crystal, space group, system, lab value, method, remark, result
InGa₄P₄Sb, R3m, -, -, DFT (PBEsol), -, cell volume per atom 23 Å3/atom
HfSiC₂, P6₃mc, (0001) plane strained biaxially by +0.8%, -, DFT (PBE), -, directional harmonic mean hole mass ⟨1/m_h*⟩⁻¹ 0.462 m_0
hafnium titanate, P4̄m2, -, "HfTiO4 (orthorhombic, Pbcn): optical gap = 3.42 eV (film, annealed, indirect allowed transition, XPS Hf:Ti 0.38:0.62, optical absorption)", HSEsol, -, calculated VBM–CBM gap 3.8 eV
YNiP, P63/mmc, -, -, DFT (PBE), -, formation enthalpy -1.2 eV atom⁻¹
Ba₂HfReO₆, P4/mmm, -, -, DFT (PBE), -, crystal density 8.662 g/cc; avg. NN distance r_NN 2.227 Å; cell length a 4.107 Å; c-axis lattice parameter 8.358 Å; average distance from the Re site to its 6 nearest neighbors 2.059 Å
YLuO₃, P3m1, -, -, DFT (PBE), -, cell volume per atom 13 Å3/atom
TiPdGe, P6̄2m, -2% strain applied along the [112̄0] axis, "unstrained TiPdGe (P-62m): a = 6.603, c = 3.7 Å (293 K, diffraction)", DFT (PBEsol), -, c-axis lattice parameter 3.728 Å; crystal density 8.286 g/cc; avg. NN distance r_NN 2.529 Å; shortest center-to-vertex distance in the Pd coordination polyhedron 2.442 Å; maximum first-shell bond length around palladium 2.510 Å; mean lateral strain ε_lat 0.727 %
WMoN₂, P3m1, "+2.25% strain along [0001], no Poisson relaxation", -, MACE-MPA-0 (machine-learned potential), -, strain energy E_s 6.016 meV per atom; longitudinal stress in uniaxial tension (+) or compression (−) 6.987 GPa
RuCo₃NiSi₁₀, Cm, -, -, MACE-MPA-0 (machine-learned potential), -, cell volume per atom 13 Å3/atom
Pd, Fm-3m, -2% biaxial strain in the (001) plane, unstrained Pd (Fm-3m): volume = 14.75 Å³/atom (diffraction), DFT (r2SCAN), -, cell volume per atom 15 Å3/atom
NiFe, R3̄m, -, "Fe0.5Ni0.5 (alloy, Fm-3m): saturation moment per atom = 1.69 μB (experimental value quoted from Swartzendruber et al.)", DFT (LDA), -, net spin moment 1.3 μ_B/atom
TaRuRhCo, Pmmm, -1.5% strain applied along the [010] axis, -, PET-OMat-S (machine-learned potential), -, lowest q = 0 optical phonon frequency ν_opt (minus sign if imaginary) 128.9 1/cm
GaB₃N₂As₂, P3m1, -, -, SCAN, doubtful: it includes the strain energy of another functional's geometry, formation enthalpy 0.4 eV atom⁻¹
In₃GaAs₄, R3m, (0001) plane strained biaxially by -0.8%, -, DFT (LDA), -, strain energy E_s 1.374 meV per atom; average in-plane stress (tensile positive) -1.028 GPa
Cs2PbS3, Cmcm, -, -, DFT (PBEsol), -, m_e* 0.83 m_0
InSbPAs, Pmm2, -, -, DFT (PBE), doubtful: it relaxed to a cell whose proportions differ from the given one's by over 8%, formation enthalpy 0.0 eV atom⁻¹
cuprite (red copper oxide), -, "(111) plane strained biaxially by +2.4%, remaining dimensions unchanged", -, PET-OMAD-S (machine-learned potential), -, strain energy E_s 10.85 meV per atom; average in-plane stress (tensile positive) 5.420 GPa
tungsten dinitride, Fd3̄m, "+4.5% strain along [001], no Poisson relaxation", -, HSE06@PBE, -, calculated VBM–CBM gap 1.4 eV
Ca3SiSe, Imma, -2% biaxial strain in the (001) plane, -, DFT (PBEsol), -, directional harmonic mean hole mass ⟨1/m_h*⟩⁻¹ 0.565 m_0; strain energy E_s 3.283 meV per atom; average in-plane stress (tensile positive) -0.907 GPa
HfV₃Si₈, Amm2, +1.5% strain applied along the [001] axis, -, PET-OMat-S (machine-learned potential), -, cell volume per atom 14 Å3/atom
Ag₃CuI₄, P4̄3m, "(110) plane strained biaxially by +2.4%, remaining dimensions unchanged", -, DFT (PBE), -, m_e* 0.17 m_0
GeSi₅, Pmma, under an applied pressure of 1.5 GPa, -, HSEsol, -, calculated VBM–CBM gap 1.1 eV
Sr₂ScNbO₆, P4/mmm, -, -, RPBE, -, calculated lowest direct bandgap 1.003 eV
TiSSe, -, "two-dimensional crystal, in the ZrSSe lattice", -, PBE+SOC, -, electron affinity (EA) 5.5 eV
MgHg₃S₂Te₂, P3m1, -, -, DFT (PBE), without LO-TO splitting, highest optical phonon frequency at Γ 325 1/cm
Li₂SrGeS₄, I4̄2m, "(001) plane strained biaxially by +1.6%, remaining dimensions unchanged", -, PBE+D3, -, directional harmonic mean hole mass ⟨1/m_h*⟩⁻¹ 0.804 m_0; strain energy E_s 3.743 meV per atom; average in-plane stress (tensile positive) 1.712 GPa
GaAl₂N₃, P3m1, applied [112̄0]–[11̄00] shear of +3%, "GaAl2N3 (alloy, P63mc): band gap = 4.87 eV (film, optical transmittance and reflectance)", DFT (r2SCAN), -, calculated VBM–CBM gap 3.4 eV
In2MnO5, Cmc21, -, -, DFT (r2SCAN), -, maximum local spin moment 2.960 μ_B
Pd₂HgAg, C2/m, (010) plane strained biaxially by -2%, -, DFT (PBEsol), -, cell volume per atom 16 Å3/atom
HfPdSi, Pnma, at 15 GPa, -, PBE0+D3(BJ)-ATM, -, calculated VBM–CBM gap 0.0 eV
Ca₂Mn₂N, P4/mmm, -, -, PET-OMat-S (machine-learned potential), -, cell volume per atom 19 Å3/atom
SnSi₃O₈, Immm, (010) plane strained biaxially by -1.5%, -, MACE-MPA-0 (machine-learned potential), -, strain energy E_s 8.333 meV per atom; average in-plane stress (tensile positive) -9.974 GPa